BrHg2P [R3m], (11-20)-oriented surface, 6.5-Å-thick slab by LDA -> computed band-gap energy 1.60 eV
In [P63/mmc] by PBEsol -> computed band-gap energy 0.00 eV [experiment: In (I4/mmm): band gap 0 eV (a metal, no gap)]
N6Nb2Ta3V [P3] by PBE -> computed band-gap energy 0.00 eV
I2O6Zn [P3], nanosheet, 1 layer thick by PBE+D3 -> computed band-gap energy 3.45 eV [experiment: bulk I2O6Zn (P21): optical gap 3.9 eV (at room temperature, by optical absorption)]
In2Te5 [Cmc21] by HSE06@PBE -> computed band-gap energy 1.07 eV
baddeleyite (O2Zr) by HSE06@PBE -> computed band-gap energy 5.58 eV [experiment: band gap 5.5 eV]
SnPb2Mg3Se6 [C2/m], (010) surface, 12.4 Å film by PBE0@PBE -> computed band-gap energy 2.01 eV
CdMg3O4 [C2/m], (010)-oriented surface, 7.7-Å-thick slab by PBE0@PBE -> computed band-gap energy 2.99 eV
CNNbTi [C2/m] by PBEsol -> computed band-gap energy 0.00 eV
wurtzite CdTe [P63mc], (10-10) surface, 11.9 Å film by r2SCAN -> computed band-gap energy 1.66 eV [experiment: CdTe (P63mc): band gap 1.47 eV (film, UV-Vis absorption)]
zinc-blende ZnSe [F-43m] by r2SCANh -> computed band-gap energy 2.60 eV [experiment: band gap 2.67 eV (cubic, 300 K)]
zircon-type LuVO4 [I41/amd] by HSE06 -> computed band-gap energy 4.48 eV [experiment: band gap 3.76 eV (optical absorption)]
Cd3Se2Te [Cmc21] by r2SCAN -> computed band-gap energy 0.72 eV
Sr2ZnWO6 [P21/c], (010) surface, 5.6 Å film by PBE0@PBE -> computed band-gap energy 5.42 eV
hexagonal CrSi2 by PBE -> computed band-gap energy 0.35 eV [experiment: band gap 0.34 eV (300 K, bulk sample)]
Mg5O7Zn2 [C2/m], (100)-oriented surface, 9.4-Å-thick slab by HSE06@PBE -> computed band-gap energy 3.77 eV
BrCa2I3 [C2/m] by HSE06@PBE -> computed band-gap energy 4.83 eV
Al2GaP3 [P3m1], (11-20)-oriented surface, 5.8-Å-thick slab by PBE0@PBE -> computed band-gap energy 1.75 eV
Hf3Se5Te [Cm] by optB86b-vdW -> computed band-gap energy 0.00 eV
InN6Sc5 [C2/m], (100)-oriented surface, 14.3-Å-thick slab by PBEsol (remark: doubtful: the gap is so narrow that the bands may be crossed or inverted) -> computed band-gap energy 0.11 eV
α-Ga2O3, (0001)-oriented surface, 11.2-Å-thick slab by r2SCAN+D3(BJ) -> computed band-gap energy 3.48 eV [experiment: bulk Ga2O3 (α, corundum, R-3c): band gap 5.1 eV]
alpha-LiFeO2-type InLiO2, (110)-oriented surface, 9.2-Å-thick slab by TPSS -> computed band-gap energy 1.76 eV [experiment: InLiO2 (I41/amd): optical gap 4.0 eV (from a Tauc plot, at an unstated temperature, by diffuse reflectance, on a powder)]
BiSbTe3 [R3m] by r2SCAN+D4 -> computed band-gap energy 0.51 eV
HfO4Sn [Cmmm] by PBE0@PBE -> computed band-gap energy 4.65 eV
WTeSe [Pm] by HSE06@PBE -> computed band-gap energy 1.23 eV
NbO4Ti [F222] by HSE03 -> computed band-gap energy 0.00 eV
CdO2Zn [Pmc21], (010)-oriented surface, 6.1-Å-thick slab by LDA -> computed band-gap energy 1.26 eV
CdTe2Zn [P-4m2] by HSE06@PBE -> computed band-gap energy 1.85 eV
SnO2 [P3221] by RPBE+D3 -> computed band-gap energy 2.03 eV [experiment: SnO2 (P42/mnm): band gap 3.5 eV (n-type electrode)]
As2In3P [P3m1], (11-20)-oriented surface, 4.3-Å-thick slab by PBE -> computed band-gap energy 1.62 eV [experiment: bulk As2In3P (alloy, F-43m): band gap 0.7 eV (0 K, transmission edge and photoluminescence)]
AlGeHSr [P3m1] by r2SCAN -> computed band-gap energy 1.03 eV
Al2Ga2InSb5 [Cm] by HSE06@PBE -> computed band-gap energy 0.77 eV